| crystal | space group | method | remark | volume [Å³ per atom] | expt. |
|---|---|---|---|---|---|
| Ti2Co | I4/mmm | PBEsol | doubtful: it relaxed to a cell whose proportions differ from the given one's by over 8% | 13.7 | Ti2Co (Fd-3m): volume 12.70 Å³/atom (diffraction) |
| Cs2Hg2Br2ICl3 | Pm | GAM | - | 44.6 | - |
| Zn2Cd4S5Se | P1 | r2SCAN | - | 23.8 | - |
| AlAs<sub>2</sub>Ga<sub>3</sub>In<sub>2</sub>P<sub>4</sub> | C2 | HSE06 | - | 22.9 | - |
| HfS<sub>2</sub>Se<sub>4</sub>Sn<sub>2</sub> | C2/m | HSE06+D3 | - | 25.6 | - |
| rutile tin dioxide | P4<sub>2</sub>/mnm | r2SCAN | - | 12.1 | volume 11.91 Å³/atom (diffraction) |
| yttrium scandium sulfide (YScS<sub>3</sub>) | Cmcm | PET-OMat-S (machine-learned potential) | - | 20.8 | - |
| intermetallic Au<sub>5</sub>Ag<sub>4</sub>In<sub>2</sub> | Pbam | PBEsol | - | 18.1 | - |
| intermetallic PtNi<sub>5</sub> | P-3m1 | MEAM (force field) | - | 11.8 | - |
| Ca<sub>2</sub>GeS<sub>4</sub> | Fddd | HSE06 | - | 25.1 | - |
| intermetallic BaCaPb<sub>4</sub> | Pnma | PET-MAD-S 1.6 (machine-learned potential) | - | 33.8 | - |
| CLa<sub>2</sub>Se | R-3m | vdW-DF3-opt1 | - | 24.1 | - |
| BMo<sub>4</sub>Si | P4/mcc | PET-OMAD-S (machine-learned potential) | - | 13.0 | - |
| SrIrO3 | P63mc | r2SCAN | - | 14.0 | - |
| intermetallic AlSn<sub>4</sub> | Ccce | PBEsol | - | 25.5 | - |
| BaZnHgAlGe | C2 | PET-OMat-S (machine-learned potential) | - | 24.3 | - |
| CrAs<sub>2</sub> (chromium diarsenide) | Cmc2<sub>1</sub> | r2SCAN+rVV10 | - | 15.2 | - |
| KLi2AcBi2 | P-3m1 | HSE06 | - | 31.9 | - |
| WRuNiSi3 | R3m | PBEsol | - | 14.6 | - |
| intermetallic Nb<sub>2</sub>Rh | I4/mcm | r2SCAN | - | 17.1 | - |
| CaCu2SiSe3Te | Cm | PBEsol | - | 23.3 | - |
| Ca<sub>2</sub>Ga<sub>4</sub>Ge<sub>3</sub>LaSiY | Cm | r2SCAN | - | 22.4 | - |
| potassium chromium osmium oxide (KCrOsO<sub>6</sub>) | P312 | PBEsol | not the ground state; doubtful | 14.5 | - |
| BaMgZnGa2 | I-4m2 | PET-MAD-S 1.6 (machine-learned potential) | - | 23.6 | - |
| intermetallic Ti<sub>3</sub>Nb<sub>2</sub>Al<sub>2</sub> | R-3m | PBEsol | - | 16.6 | - |
| LaH2Br | C2/m | rev-vdW-DF2 | - | 18.5 | - |
| intermetallic WRh<sub>8</sub> | I4/mmm | r2SCAN | - | 13.9 | - |
| Ag<sub>3</sub>AuSb<sub>4</sub>Te<sub>4</sub> | Cm | HSE06 | doubtful: it relaxed to a cell whose proportions differ from the given one's by over 8% | 29.1 | - |
| intermetallic TiAu<sub>4</sub>Zn<sub>3</sub> | Cmmm | PBEsol | - | 15.6 | - |
| KRbSe2O8F2 | P1 | SevenNet-l3i5 (machine-learned potential) | - | 17.8 | - |
| Ti2B | C2/m | HSE06 | - | 12.8 | - |
| MgHg3STe3 | Pm | PBEsol | - | 31.7 | - |